ordered W0.5Mo0.5N (No. 25) (-2% equibiaxial strain in (010)) was studied in SevenNet-0 (machine-learned potential), where its volume equals 10.1 Å³/atom.

A15 Nb3Ge (Pm-3n) was studied in MACE-MPA-0 (machine-learned potential), where its volume equals 17.1 Å³/atom. When Nb3Ge (Pm-3n) is measured, the volume is 17.25 Å³/atom (diffraction).

α-quartz SiO2 was studied in DFT-PBEsol, where its volume equals 12.1 Å³/atom. Measurements on it find a volume of 12.56 Å³/atom (diffraction).

TiHf2Se4Te2 (No. 156) was studied in r²SCAN+D3(BJ), where its volume equals 25.9 Å³/atom.

Within PET-OMat-S (machine-learned potential), Mn3Co3Ga2N2 (Pmmm) (-1% biaxial strain in the (100) plane) is found to have a volume of 10.5 Å³/atom.

CsTlBrF2 (Imm2) was studied in DFT-PBE, where its volume equals 29.4 Å³/atom.

Within PET-MAD-S 1.6 (machine-learned potential), CsBi (P21/c) is found to have a volume of 49.9 Å³/atom.

Cs4H4Se3SO16 (No. 1) was studied in DFT-PBEsol, where its volume equals 17.2 Å³/atom.

Within PET-OMat-S (machine-learned potential), Sn2ZnCa (No. 123) is found to have a volume of 24.7 Å³/atom.

L12 PtNi3 (Pm-3m) (at 6 GPa) was studied in MEAM (force field), where its volume equals 11.6 Å³/atom.

Within optB88-vdW, CaIrO3-type MgGeO3 is found to have a volume of 9.6 Å³/atom. When MgGeO3 (C2/c) is measured, the volume is 10.88 Å³/atom (293 K, diffraction).

Within DFT-PBE, VTaZrSi6 (No. 3) is found to have a volume of 14.8 Å³/atom.